First-principles data

Crystal	Symmetry	System	Theory	Remark	Result	measured
Ca2SnPCl3	P4/mmm	-	GGA-PBEsol	-	formation energy -1.57 eV per atom	-
titanium aluminum carbide 312	P63/mmc	+1.5% [0001] uniaxial strain	GGA-PBE	-	volume 12.9 Å³ per atom	-
In6Se5S	-	isolated sheet, ε = +2% along the shortest lattice translation, zero transverse strain	r²SCAN	-	ionization potential 6.23 eV	-
KSr2AsI2	P-6m2	-	GGA-PBE	-	theoretical smallest direct gap 0.960 eV	-
ordered Ba0.5Sr0.5HfO3	Fm-3m	-	WC	-	volume 14.2 Å³ per atom	-
WTa3O8	Cmmm	+2% biaxial strain in the (001) plane	revPBE	-	theoretical band gap 0.00 eV	-
Ti2Ta2NbCo5	P4/mmm	biaxially strained by -3% in the (110) plane	vdW-DF	doubtful	energy relative to the unstrained cell 15.84 meV/atom	-
GeSi2O6	C222	-	GGA-PBEsol	doubtful	hole mass (harmonic mean over directions) 3.105 m_e	-
AlBN2	P-6m2	-	rev-vdW-DF2	-	lattice constant a 2.875 Å; lattice constant c 6.906 Å; density 2.211 g/cm³; mean distance to the nearest neighbour 1.660 Å	-
ordered WS1.25Se0.75	P3m1	-	HSE06@PBE	-	theoretical smallest direct gap 1.307 eV	-
ordered PdAl0.75Ga0.25	R3	-	GGA-PBE	-	volume 14.9 Å³ per atom	-
Nb4MnC2S4	P2/m	+3% [100] uniaxial strain	MACE-MPA-0 (machine-learned potential)	-	energy relative to the unstrained cell 7.690 meV/atom; uniaxial stress, positive in tension 5.309 GPa	-
ordered Sr0.5Ba0.5RuO3	Fm-3m	pressurized to 8 GPa	GGA-PBE	-	theoretical band gap 0.00 eV	-
Fe7Ni	P-6m2	-3% [0001] uniaxial strain	LAK	-	net magnetic moment 2.37 μB per atom	-
Mn2Fe3Ni7	Fmmm	biaxially strained by -1% in the (001) plane	LDA	-	net magnetic moment 1.36 μB per atom	-
delafossite ScAgO2	R-3m	-	GGA-PBEsol	-	density 5.652 g/cm³; mean distance to the nearest neighbour 2.064 Å; lattice constant a 3.196 Å; lattice constant c 18.42 Å; mean distance from the Sc site to its 6 nearest neighbours 2.108 Å	a = 3.211, c = 18.538 Å (3-layer polytype, powder)
Hf3SiO8	P-43m	using the Hf3TiO8 cell parameters	GGA-PBE	-	Poisson's ratio (Hill average) 0.336; longitudinal speed of sound in a polycrystal 5.920 km/s; transverse speed of sound in a polycrystal 2.946 km/s; elastic Debye temperature 444.4 K	-
ordered In0.75Ga0.25Se0.5S0.5	P3m1	biaxially strained by +3% in the (0001) plane	PBE+D3(BJ)	-	volume 27.5 Å³ per atom	-
MgF2	Pa-3	at 5 GPa	GGA-PBEsol	-	static dielectric constant 9.9	MgF2 (P42/mnm) at ambient pressure: static permittivity = 5.1 (hundreds of MHz to tens of GHz)
antimony	Im-3m	-	GGA-PBEsol	-	density of states within about 0.2 eV of the Fermi level 0.600 states/eV per atom; mean Fermi velocity 14.71 10⁵ m/s; energy relative to the R-3m structure 174.7 meV/atom	-
In2NTe	R-3m	-	PBE+rVV10L	-	density of states within about 0.2 eV of the Fermi level 0.389 states/eV per atom; mean Fermi velocity 6.993 10⁵ m/s	-
rock-salt CsCl	Fm-3m	-	LDA	-	volume 38.8 Å³ per atom	volume = 43.24 Å³/atom (diffraction)
GaAl3O6	Pm	-	LDA	-	theoretical smallest direct gap 3.255 eV	GaAl3O6 (alloy, R-3c): band gap = 7.88 eV (film, XPS energy-loss onset)
NaCl-type lutetium monoselenide	-	-	GGA-PBEsol	-	volume 21.4 Å³ per atom	volume = 21.67 Å³/atom (diffraction)